MnRuSn$_{4}$ in I422 by r2SCAN → bulk modulus 97 GPa
CaCu$_{5}$ in P6/mmm, compare: elements by PBEsol → volume V from the PBE functional revised for solids (PBEsol) 14.48 Å3/atom, PBEsol formation enthalpy ΔH$_{f}$ at 0 K -0.105 eV per atom
KNa2YBr6 in R3, (10-17) surface by r2SCAN+rVV10 → γ$_{surf}$ 0.25 J m-2
fresnoite-type Cs$_{2}$V$_{3}$O$_{8}$ by HSE06 → calculated band-gap energy 2.99 eV
Ho2Ru3Ge5 in Ibam by r2SCAN → V/N 17.4 Å3/atom
BaFe2O4 in Cmc21 by HSE06 → calculated band-gap energy 4.69 eV
LiSrRhF$_{6}$ in P312 by AFQMC on the volume (with the RPA's size correction) → B$_{AFQMC}$ 62.1 GPa, volume from auxiliary-field quantum Monte Carlo 13.73 Å3/atom, auxiliary-field quantum Monte Carlo correction to the volume -0.7 %
Li$_{4}$Mo$_{3}$O$_{8}$ in C2 by r2SCAN+DMFT at 600 K, paramagnetic → largest equal-time local moment ⟨m_z²⟩^(1/2) from dynamical mean-field theory (DMFT) 1.67 Bohr magnetons, largest dynamically screened local magnetic moment along a single axis in the paramagnetic phase (DMFT) 0.33 Bohr magnetons, paramagnetic DFT+DMFT gap 0.0 eV
AlPO$_{4}$ in P2$_{1}$ by the RPA on formation and cohesion (on r2SCAN's orbitals) → E$_{coh}$ (RPA) 5.59 eV per atom, formation energy in the random phase approximation -2.86 eV per atom [measured: AlPO4 (P3221): formation enthalpy = -1734 kJ/mol (298.15 K, HF solution calorimetry of Juza et al.)]
CaCuSF in P4/nmm by HSE06 → calculated minimum direct energy gap 2.98 eV
Cu2GaS3 in Cc by r2SCAN+rVV10 → formation energy from the elements -0.58 eV per atom
LiZnP(110) slab in F-43m by r2SCAN → IP 5.03 eV